DFT results

Calculations on gold(I) iodide (P4₂/ncm) with HSE06 yield a theoretical band gap of 1.9 eV.
With PBEsol, we obtain for Y₂AgGa (P4/mmm) (pressure: 6 GPa) (remark: without LO-TO splitting) a highest Γ-point phonon frequency of 177 cm⁻¹.
With PBEsol, we obtain for ZnCdIn₄Se₈ (C2) (+1% strain along the [001] axis, no transverse cell relaxation) an average electron effective mass of 0.10 m_e.
Calculations on Cs₂FeGaS₄ (C2) ((001) in-plane biaxial strain of +1.5%) with SevenNet-l3i5 (machine-learned potential) yield an energy relative to the unstrained structure of 0.987 meV per atom and a mean in-plane stress (negative in compression) of 0.315 GPa.
Calculations on CuSnO2 (P4/nmm) with PBE+D3(BJ) yield a formation energy of -0.8 eV/atom.
With LDA (VWN), we obtain for CdNiO2 (R-3m) (remark: doubtful) a N(E) within ~0.2 eV of EF of 0.192 states/eV per atom and a spin polarization around the Fermi energy of 24.12 %.
With PBE, we obtain for KAlHf₂O₆ (Amm2) a density of 6.035 g/cm³, an average nearest-neighbor distance of 2.031 Å, a lattice parameter a of 7.951 Å, a unit-cell edge length b of 5.652 Å, a lattice parameter c of 6.356 Å and a mean radius of the first coordination shell around the aluminum site of 1.752 Å.
In experiments on unstrained BaSe (B1, Fm-3m), the refractive index is 2.268 (at 589 nm). In experiments on unstrained BaSe (rock-salt, Fm-3m), the electronic permittivity is 4.97. Calculations on B1 barium selenide (+3.6% [111] uniaxial strain) with AM05 yield a lowest ω_opt(Γ) (< 0 if imaginary) of 96.90 cm⁻¹, a direction-averaged optical dielectric constant of 5.322 and a directionally averaged long-wavelength refractive index of 2.307.
When GaP0.5As0.5 (alloy, F-43m) is measured, the smallest direct gap is 2.04 eV (polycrystal, 1e+17 carriers per cm³, 300 K, electroreflectance). Calculations on Ga2PAs (R3m) with PBEsol yield a theoretical Eg^dir of 0.945 eV.
Calculations on Sn₃C₂Ge (P3m1) ((0001) in-plane biaxial strain of -1.2%) with PBEsol yield a lattice parameter a of 3.704 Å, a lattice parameter c of 19.34 Å, a density of 6.542 g/cm³, an average nearest-neighbor distance of 2.254 Å, a minimum first-shell distance around C of 2.184 Å and a maximum distance from C to its first-shell neighbors of 2.240 Å.
With PBEsol, we obtain for a two-dimensional crystal of cadmium bromide a harmonic average of the effective mass of holes over crystal directions of 0.806 m_e.
With LDA, we obtain for MgCdSn₂O₆ (R3) ((0001) in-plane biaxial strain of +2%) (remark: doubtful) a harmonic average of the effective mass of holes over crystal directions of 2.224 m_e.
In experiments on SiC (R3m), the volume is 10.33 Å³/atom (diffraction). With rev-vdW-DF2, we obtain for SiC (P3m1) a cell volume per atom of 11 Å³/atom.
Calculations on Y₃InN₄ (R3̄m) (pressure: 20 GPa) with PBEsol yield a cell volume per atom of 13 Å³/atom.
With LDA, we obtain for a sheet of PbO an ionisation energy of 5.0 eV.
With MACE-MPA-0 (machine-learned potential), we obtain for SnGeO₄ (Cmmm) ((001) in-plane biaxial strain of +0.75%) an energy relative to the unstrained structure of 1.143 meV per atom and a mean in-plane stress (negative in compression) of 2.169 GPa.
With MACE-MPA-0 (machine-learned potential), we obtain for Pb₂ZrSnO₆ (R3m) ((0001) in-plane biaxial strain of +0.8%) a cell volume per atom of 15 Å³/atom.
With PBEsol, we obtain for Ta₄OsFe₂Ir (R3̄m) a lattice parameter a of 4.404 Å, a lattice parameter c of 21.57 Å, a density of 16.75 g/cm³, an average nearest-neighbor distance of 2.683 Å, a minimum first-shell distance around Os of 2.672 Å and a maximum distance from Os to its first-shell neighbors of 2.690 Å.
Calculations on In₂GeSiO₇ (Cm) with r2SCAN yield a theoretical band gap of 3.2 eV.
Experiment gives KNbO3 (Amm2) an electronic permittivity of 4.5 (single crystal, at 1060 nm, square of refractive index at 1.06 um). With PBEsol, we obtain for KNbO3 (Amm2) a lowest ω_opt(Γ) (< 0 if imaginary) of -52.43 cm⁻¹ and a direction-averaged optical dielectric constant of 5.585.
With LDA, we obtain for TaRe (P4/nmm) a N(E) within ~0.2 eV of EF of 0.670 states/eV per atom and a ⟨vF⟩ of 3.707 10⁵ m/s.
Calculations on MgSnP₂ (Ima2) with PET-OMat-S (machine-learned potential) yield a cell volume per atom of 22 Å³/atom.
Calculations on NiW2 (Fm-3m) with PBEsol yield a formation energy of 0.8 eV/atom.
When unstrained Fe3O4 (inverse spinel, Fd-3m) is measured, the saturation moment per atom is 0.586 μB (low temperature). Calculations on magnetite (Fe3O4) (Fd-3m) (-2.4% uniaxial strain along [111]) with PBE (remark: not the ground state; doubtful: the cells may be in different spin or electronic states, so their differences needn't come from the stated change) yield a magnetic moment of 1.7 μB/atom.
With PBEsol, we obtain for In₂Ga₃ScN₆ (P3m1) (fixed In₂Ga₃AlN₆ cell) an average electron effective mass of 0.17 m_e.
Calculations on a two-dimensional crystal of nickel bromide with HSE06 yield a theoretical band gap of 3.3 eV.
With PBE, we obtain for LaNi3Pb2 (P6/mmm) a lattice parameter a of 5.852 Å, a lattice parameter c of 4.110 Å, a density of 9.938 g/cm³, an average nearest-neighbor distance of 2.780 Å, a minimum first-shell distance around Pb of 2.660 Å and a maximum distance from Pb to its first-shell neighbors of 2.660 Å.
With Tersoff (force field), we obtain for Ge₇Si₃ (R3m) ((0001) in-plane biaxial strain of +3%) an energy relative to the unstrained structure of 22.60 meV per atom and a mean in-plane stress (negative in compression) of 5.251 GPa.
Calculations on delta-molybdenum mononitride (P6₃mc) ((0001) in-plane biaxial strain of -1%) with PBEsol yield a N(E) within ~0.4 eV of EF of 0.410 states/eV per atom, an energy relative to the unstrained structure of 4.070 meV per atom and a mean in-plane stress (negative in compression) of -6.693 GPa.
With PBE, we obtain for HgZn₂O₃ (P3m1) a cell volume per atom of 14 Å³/atom.
With PET-MAD-S 1.6+D3(BJ) (machine-learned potential), we obtain for SnSiGe2 (P3m1) (-1.2% uniaxial strain along [11-20]) a cell volume per atom of 25 Å³/atom.
Calculations on Co₃PdGeSi₃ (R3) (-3.6% strain along the [0001] axis, no transverse cell relaxation) with PBE yield a N(E) within ~0.2 eV of EF of 0.419 states/eV per atom, an energy relative to the unstrained structure of 15.87 meV per atom and a uniaxial normal stress (compression negative) of -12.24 GPa.